Simulation summary

Compound & Space group & System & Functional & Calculated band gap [eV] & measured \\
\hline
Ru2 S1 Sb2 Te1 & P2$_1$ & (001) surface plane, 12.0 Å film & DFT-PBEsol & 0.0 & - \\
magnesium copper chloride Mg$_3$CuCl$_8$ & P2/m & - & DFT (LDA) & 0.0 & - \\
indium aluminum gallium nitride In$_3$AlGa$_2$N$_6$ & Cm & - & HSE06@PBE & 1.6 & - \\
BaSrZr2O6 & I-42m & - & HSE06@PBE & 5.3 & - \\
Ge3 Si2 Sn1 & Imm2 & (010) surface plane, 12.1 Å film, hydrogen-capped & PBE0@PBE & 1.9 & - \\
1T-germanium diiodide & - & ultrathin sheet, 2 layers & PBE0@PBE & 3.4 & bulk GeI2 (P-3m1): band gap 2.59 eV (optical measurement) \\
Ta-Cu compound TaCu & R-3m & (10-10) surface plane, 4.0 Å film & DFT-PBE & 0.0 & - \\
SiO2 & P21 & (100) surface, 4.4 Å film & HSE06@PBE & 7.4 & bulk SiO2 (amorphous, fused silica): band gap 9.0 eV (298 K) \\
Ga2SeS & P-3m1 & sheet, 4 layers & DFT (LDA) & 1.3 & - \\
scandium niobium selenide ScNbSe$_4$ & P2/m & ultrathin sheet, 2 layers & PBE+D3(BJ) & 0.0 & - \\
C1 S1 Si1 Zn1 & R3m & ultrathin sheet, 2 layers & PBE+D4 & 0.0 & - \\
strontium zirconium ruthenium oxide Sr$_2$ZrRuO$_6$ & I4/m & - & DFT-HSE06 & 0.0 & - \\
Ga1 In3 P3 Sb1 & R3m & - & PBE0 & 1.5 & - \\
CsGaS$_2$-mC16 & C2/c & - & HSE06@PBE & 4.3 & - \\
S1 Se1 Ta1 & R3m & ultrathin sheet, 2 layers & PBE+D3(BJ) & 0.0 & bulk S1 Se1 Ta1 (1T, P-3m1): band gap 0 eV (a metal, no gap) \\
Ge1 N4 Si2 & P2$_1$/m & (010) surface plane, 7.4 Å film & PBE+D3(BJ) & 1.0 & - \\
Ge1 O4 Sn1 & P2$_1$/c & (001) surface plane, 7.7 Å film & HSE06@PBE & 2.8 & - \\
zinc oxide & - & slab cut parallel to the (10-10) plane, about 11 Å thick, with Ni for the outermost Zn & DFT-PBEsol & 0.0 & - \\
indium gallium aluminum antimonide InGaAlSb$_3$ & P3m1 & (11-20) surface plane, 9.0 Å film & DFT-PBE & 0.7 & - \\
Ba1 Hf1 O6 Sr1 Ti1 & I-4 & - & DFT-PBEsol & 2.4 & - \\
molybdenum rhenium sulfide MoReS$_4$ & Cm & ultrathin sheet, 3 layers & rVV10 & 0.0 & - \\
Mo4 S3 Te5 & Pm & - & r2SCAN+rVV10 & 0.0 & - \\
yttrium indium nitride Y$_3$InN$_4$ & Pm-3m & - & SCAN & 0.0 & - \\
SnSiGe2 & R3m & (11-20) surface, 4.1 Å film, hydrogen-capped & DFT-PBEsol & 1.8 & - \\
La-Ni-Pt compound LaNi$_4$Pt & Cmmm & - & DFT-PBEsol & 0.0 & - \\
c-boron nitride & - & - & PBE0@PBE & 6.5 & band gap 6.1 eV (cubic, single crystal, indirect, absorption onset, reflectance and transmittance) \\
scandium aluminum nitride Sc$_3$AlN$_4$ & I4/mmm & (100) surface plane, 6.6 Å film & DFT-PBEsol & 0.5 & - \\
yttrium scandium indium nitride Y$_2$Sc$_2$InN$_5$ & C2/m & - & DFT-HSE06 & 1.8 & - \\
rock-salt sodium chloride & Fm-3m & - & PBE0@PBE & 7.1 & band gap 8.5 eV (NaCl structure, approximate value) \\
barium carbonate & Pnma & (001) surface plane, 17.8 Å film & PBE+D3 & 3.6 & - \\
Al4 P1 Sb3 & Cm & - & HSE06@PBE & 1.2 & - \\
MgPbO2 & P4mm & sheet, 2 layers & DFT (LDA) & 1.5 & - \\